Computed values

When the tetragonal NiCuAl2(110) surface (P4/mmm, tetragonal) (8.2 Å film) is calculated with r2SCAN, the density of states within about 0.2 eV of the Fermi level is 0.356 states/eV per atom.

When Y-site Hf in orthorhombic Y2Au3Ga4Al (C222, orthorhombic) (1 in 6) is calculated with PET-MAD-S 1.6 (machine-learned potential), the substitution energy is 2.11 eV.

We ran HSE06 on the beta-SrCN2(10-10) surface (6.8 Å film) and found that its calculated smallest direct gap is 2.850 eV.

We ran HSE06 on the tetragonal VCr2Mn(100) surface (I4/mmm, tetragonal) (8.0 Å film) and found that its calculated band gap is 0.00 eV.

We ran LDA on Sb-site Hf (next to 6 Te) in trigonal GeSb4STe6 (P-3m1, trigonal) (1 in 12) and found that its calculated widest gap near the Fermi level is 0.438 eV and its calculated gap between filled and empty levels is 0.000 eV.

When tetragonal Co4Ni5 (I4/mmm, tetragonal) is calculated with r2SCAN, the formation energy is -0.01 eV/atom.

We ran r2SCAN on a neutral O vacancy defect (next to 1 Ta) in trigonal NaBa3Ta2O9 (P-3m1, trigonal) (45-atom cell, from the pure elements) and found that its formation energy is -0.98 eV.

When In-site Al (site 2 of 2) in gamma-InSe (R3m, rhombohedral) (1 in 14) is calculated with r²SCAN+rVV10, the calculated widest gap near the Fermi level is 0.930 eV and the calculated gap between filled and empty levels is 0.930 eV. Experimentally, undoped InSe (R3m) has a band gap of 1.26 eV (300 K, Photoluminescence).

When Ta-site Ti (site 2 of 7) in orthorhombic ordered Ta0.9375Nb0.0625 (Cmmm, orthorhombic) (1 in 45) is calculated with vdW-DF2 (remark: doubtful: it includes the strain energy of another functional's geometry), the substitution energy is 0.09 eV.

We ran PBEsol on trigonal ScInW2O8 (P-3m1, trigonal) and found that its bulk modulus is 37 GPa.

When a neutral Nb antisite on the In site in tetragonal NbIn (I4/mmm, tetragonal) (24-atom cell) is calculated with r2SCAN, the density of states within about 0.4 eV of the Fermi level is 0.639 states/eV per atom.

We ran r2SCAN on the monoclinic FeF2(110) surface (C2/m, monoclinic) (6.5 Å film) (remark: not the ground state) and found that its ionization energy is 4.24 eV.

When a neutral Sb vacancy defect (site 1 of 2) in triclinic Sb2SnSe5 (P1, triclinic) (32-atom cell, from the pure elements) is calculated with r²SCAN+D3(BJ), the formation energy is 1.54 eV.

We ran v2-sregTM on the orthorhombic AuAl(100) surface (Pnma, orthorhombic) (9.3 Å film) (remark: doubtful) and found that its density of states within about 0.2 eV of the Fermi level is 0.425 states/eV per atom.

When Sn-site Bi in kesterite MgCu2SnSe4 (1 in 4) is calculated with HSE06 (remark: doubtful: it includes the strain energy of another functional's geometry), the substitution energy is 1.37 eV.

We ran r²SCAN+rVV10 on monoclinic Hf2ZrNi4Si4 (C2/m, monoclinic) and found that its density of states within about 0.4 eV of the Fermi level is 0.342 states/eV per atom.